- AuCo2Y5 (space group I4/mcm, no. 140): r2SCAN shear modulus 11 GPa, modulus of elasticity 31 GPa
- AgGe2Te3 (space group P-1, no. 2): r2SCAN+rVV10 shear modulus 7 GPa, modulus of elasticity 20 GPa
- MoP2Ru3 (space group Pmn21, no. 31): r2SCAN shear modulus 127 GPa, modulus of elasticity 329 GPa
- Cu11Th3 (space group Immm, no. 71): r2SCAN+rVV10 shear modulus 34 GPa, modulus of elasticity 94 GPa
- VCrC2 (space group P4/mmm): PBEsol shear modulus 199 GPa, modulus of elasticity 493 GPa
- FeCrTeO6 (space group P42nm): r2SCAN+rVV10 shear modulus 104 GPa, modulus of elasticity 269 GPa
- BiRuTe (space group P21/c, no. 14): r2SCAN+rVV10 shear modulus 69 GPa, modulus of elasticity 172 GPa
- Ca3Pd6Sb5 (space group Pmmn, no. 59): r2SCAN shear modulus 28 GPa, modulus of elasticity 76 GPa
- Hf4N2Si (space group Cmcm, no. 63): r2SCAN shear modulus 109 GPa, modulus of elasticity 277 GPa
- BaCu9Ga4 (space group I4/mcm, no. 140): r2SCAN shear modulus 37 GPa, modulus of elasticity 100 GPa
- Ni4TiGeO8 (space group F-43m): r2SCAN shear modulus 78 GPa, modulus of elasticity 209 GPa
- LiNSr (space group P42/mmc, no. 131): r2SCAN+rVV10 shear modulus 29 GPa, modulus of elasticity 76 GPa
- C2Pr2Te (space group C2/c, no. 15): r2SCAN shear modulus 19 GPa, modulus of elasticity 52 GPa
- Fe2MnSi (space group Fm-3m, no. 225): r2SCAN shear modulus 138 GPa, modulus of elasticity 344 GPa
- I2ORb4 (space group I4/mmm, no. 139): r2SCAN+rVV10 shear modulus 6 GPa, modulus of elasticity 17 GPa
- N4ScTi3 (space group C2/m, no. 12): r2SCAN shear modulus 191 GPa, modulus of elasticity 465 GPa
- MgCdGe (space group P-62m): r2SCAN shear modulus 19 GPa, modulus of elasticity 52 GPa
- GaGeLi4 (space group P6/mmm, no. 191): r2SCAN shear modulus 33 GPa, modulus of elasticity 78 GPa
- YPd3Au2 (space group P6/mmm): r2SCAN shear modulus 50 GPa, modulus of elasticity 134 GPa
- Li2Pb2S3 (space group R-3m, no. 166): r2SCAN+rVV10 shear modulus 30 GPa, modulus of elasticity 77 GPa
- Te2TlZr (space group P-3m1, no. 164): r2SCAN+rVV10 shear modulus 23 GPa, modulus of elasticity 58 GPa
- tetragonal C2La (space group I4/mmm, no. 139): r2SCAN shear modulus 39 GPa, modulus of elasticity 103 GPa
- Cu3AsSe4 (space group I-42m): r2SCAN+rVV10 shear modulus 26 GPa, modulus of elasticity 70 GPa; vs lab value: shear modulus 25.2 GPa (298 K, ultrasound), Young's modulus 70 GPa (298 K)
- Zr3SiO8 (space group I-42m): r2SCAN+rVV10 shear modulus 46 GPa, modulus of elasticity 129 GPa
- O5Ti3 (space group C2/m, no. 12): r2SCAN+rVV10 shear modulus 83 GPa, modulus of elasticity 216 GPa
- Ni5Rh3 (space group Cmmm, no. 65): r2SCAN shear modulus 104 GPa, modulus of elasticity 270 GPa
- Gd2O7Zr2 pyrochlore: r2SCAN shear modulus 95 GPa, modulus of elasticity 242 GPa; vs lab value: shear modulus 92 GPa (ultrasonic pulse-echo), Young's modulus 236 GPa (ultrasonic pulse-echo)
- ZnSc6S4 (space group Cmcm): r2SCAN shear modulus 53 GPa, modulus of elasticity 134 GPa
- InTi2Zn2 (space group P4/m, no. 83): r2SCAN+rVV10 shear modulus 54 GPa, modulus of elasticity 138 GPa
- EuO2Sr (space group R-3m, no. 166): r2SCAN shear modulus 63 GPa, modulus of elasticity 155 GPa
- Ag5Cl5Hg4P8 (space group C2/m, no. 12): r2SCAN shear modulus 21 GPa, modulus of elasticity 57 GPa
- Ca2Rh3Si (space group R-3m, no. 166): r2SCAN shear modulus 56 GPa, modulus of elasticity 147 GPa